Calculated properties

r2SCAN+rVV10 run on LaY3P4 (R-3m) finished: formation energy = -1.75 eV per atom
PBE run on NbWC2 (P-6m2) finished: calculated density = 11.31 g cm⁻³, decomposition energy (negative if stable) = 219 meV/atom, crystal binding energy relative to isolated atoms = 7.91 eV per atom, DOS(EF) = 0.53 per eV per atom
PBE run on CuSe3S6 (C2) finished: magnetic moment = 0.00 Bohr magnetons per atom
r2SCAN run on Sc2Mn2Co3Ni (P-4m2) finished: formation energy = -0.27 eV per atom
r2SCAN run on CaBe2TeO6 (R-3) finished: formation energy = -2.33 eV per atom
DD-r2SCANH with spin-orbit coupling run on NaCl-type cesium fluoride finished: computed band gap = 10.11 eV [experiment: band gap = 9.9 eV]
r2SCANh run on Ba2GeS4 (Pnma) finished: computed minimum direct band gap = 3.43 eV, calculated density = 4.10 g cm⁻³, decomposition energy (negative if stable) = 18 meV/atom [experiment: density = 4.19 g/cm³ (orthorhombic, calculated from X-ray cell)]
HSE06 run on Rb3NaW2O8 (P-3m1) finished: magnetic moment = 0.00 Bohr magnetons per atom
r2SCAN run on K2HfIrO6 (Fmmm) finished: atomic volume = 13.8 Å³/atom
r2SCAN run on NaCu2Mo2Cl9 (P-6) finished: calculated density = 3.33 g cm⁻³, crystal binding energy relative to isolated atoms = 3.39 eV per atom
HSE06 run on K2CoO3 (C2/m) finished: magnetic moment = 0.00 Bohr magnetons per atom
r2SCAN run on Na3Y3C2Cl4 (P-3m1) finished: computed band gap = 0.73 eV
PBE run on Mn2Al (P6/mmm) finished: maximum on-site magnetic moment = 2.27 μB, volume magnetization μ0M = 0.00 T, absolute spin polarisation at the Fermi level = 0.0 %, energy change from FM to the most stable non-FM ordering = -131 meV per magnetic atom
HSE06 run on RbCu2As (I4_1/amd) finished: magnetic moment = 0.00 Bohr magnetons per atom
r2SCAN+rVV10 run on Na3YZnS4 (R3m) finished: calculated density = 3.08 g cm⁻³, decomposition energy (negative if stable) = 89 meV/atom, crystal binding energy relative to isolated atoms = 3.94 eV per atom
r2SCAN+U run on FeSc2AlO6 (P-6m2) finished: μ₀M (noncollinearity allowed) = 0.00 T, m_net per magnetic atom (spins free to rotate) = 0.00 μB
r2SCAN+rVV10 run on CsRbCd2I6 (P6_3/mmc) finished: atomic volume = 41.4 Å³/atom
diffusion Monte Carlo on cohesion (with LDA's fixed nodes, against r2SCAN+rVV10) run on BaBe2N2 (I4/mcm) finished: ΔE_coh (DMC − DFT) = -0.27 eV per atom
DD-RSH-CAM with spin-orbit coupling run on defect chalcopyrite HgIn2Te4 (I-4) finished: computed DD-RSH-CAM direct–fundamental gap difference Eg,dir − Eg = 0.00 eV
r2SCAN+rVV10 run on TlNiCl3 (Pm-3m) finished: magnetic moment = 0.00 Bohr magnetons per atom
r2SCAN+rVV10 run on CaNb2N4 (P2/c) finished: atomic volume = 13.8 Å³/atom
PBE run on TlTeS2 (C2) finished: magnetic moment = 0.00 Bohr magnetons per atom
r2SCAN+U run on Cu2NiMnO4 (P2/m) finished: formation energy = -1.26 eV per atom
HSE06 run on BeMoO4 (beryllium molybdate) (P6_3mc) finished: computed minimum direct band gap = 5.47 eV